We ran revPBE on TiN [Fm-3m] (on the lattice of InN) and found that its density of states within about 0.2 eV of the Fermi level is 0.703 states/eV per atom and its mean Fermi velocity is 4.719 10⁵ m/s.
When tetragonal LaScIn₆ [P4/mmm] (+2.4% isotropic strain within the (001) plane) is calculated with PBE (remark: doubtful), the density of states within about 0.2 eV of the Fermi level is 0.504 states/eV per atom.
When KCrH3 [Pm-3m] is calculated with r2SCAN (remark: doubtful), the density of states within about 0.2 eV of the Fermi level is 0.114 states/eV per atom and the spin polarisation near the Fermi level is 100 %.
When tetragonal K₂TaBiO₆ [P4/mmm] (at the lattice parameters of K₂TaNbO₆) is calculated with SCAN, the density of states within about 0.2 eV of the Fermi level is 0.072 states/eV per atom.
In experiments on ZnAg (Pm-3m), the C11 is 101.9 GPa (ultrasonic pulse-echo data of Matsuo 1980). We ran PBEsol on β′-ZnAg [Pm-3m] and found that its density of states within about 0.2 eV of the Fermi level is 0.240 states/eV per atom, its mean Fermi velocity is 14.12 10⁵ m/s, its shear modulus (Hill average) is 28.44 GPa, its Young's modulus (Hill average) is 78.94 GPa, its elastic constant C11 is 125.9 GPa and its elastic constant C12 is 113.2 GPa.
We ran PBE on tetragonal ZrGeSb [P4/nmm] (+4.5% shear deformation between [100] and [001]) and found that its density of states within about 0.2 eV of the Fermi level is 0.370 states/eV per atom, its energy relative to the unstrained cell is 9.701 meV/atom and its shear stress is 3.195 GPa.
When CsCl-type RuZr is calculated with PBEsol, the density of states within about 0.2 eV of the Fermi level is 0.297 states/eV per atom, the mean Fermi velocity is 6.348 10⁵ m/s, the shear modulus (Hill average) is 85.00 GPa, the Young's modulus (Hill average) is 223.2 GPa, the elastic constant C11 is 356.8 GPa and the elastic constant C12 is 120.3 GPa.
We ran PBE on monoclinic Cu₅S₄Te [Cm] and found that its density of states within about 0.2 eV of the Fermi level is 0.825 states/eV per atom.